Simulation summary

DFT-r2SCAN gives Ag2Se (P21/c) a volume of 20.4 Å³ per atom. As measured, Ag2Se (P212121) has a volume of 19.80 Å³/atom (diffraction).

HSEsol gives tetragonal KHfO2F (P4/mmm, #123) a calculated least direct gap of 5.22 eV and a density of 6.39 g/cm³.

DFT-r2SCAN gives orthorhombic Ba5GeO3 (Cmcm, #63) a calculated band gap of 0.00 eV.

PBEsol, on the structure from r2SCAN+rVV10, of the electrons alone predicts that orthorhombic WNBr3 (Pmc21, #26) has a refractive index in PBEsol of 2.512 and a birefringence in PBEsol of 0.454.

DFT-PBE gives SmPtGe (Imm2) a density of 11.25 g/cm³ and a states at Fermi level of 0.64 per eV per atom.

G₀W₀@HSE06 predicts that rhombohedral LaMg3Sb3 (R-3, #148) (start: HSE06) has a least direct gap by G0W0 from HSE06 of 1.89 eV and an excess of the least direct gap over the band gap by G0W0 from HSE06 of 0.63 eV.

r2SCAN+rVV10 gives monoclinic VOBrCl (C2, #5) a net magnetic moment of 0.00 μB per atom.

r2SCAN+rVV10 gives rhombohedral Cr2RhVS6 (R-3, #148) a volume of 17.0 Å³ per atom.

DFT-r2SCAN gives cubic LuScPt2 (Fm-3m, #225) a net magnetic moment of 0.00 μB per atom.

DFT-r2SCAN predicts that tetragonal NaSn (I41/acd, #142) has a net magnetic moment of 0.00 μB per atom.

DFT-r2SCAN predicts that Y2MgSiO6 (P21/c) has a density of 5.24 g/cm³ and a cohesive energy of 6.62 eV/atom.

DFT-r2SCAN predicts that monoclinic Sr2CaBr6 (P21/c, #14) has an electronic permittivity by r2SCAN of 3.20.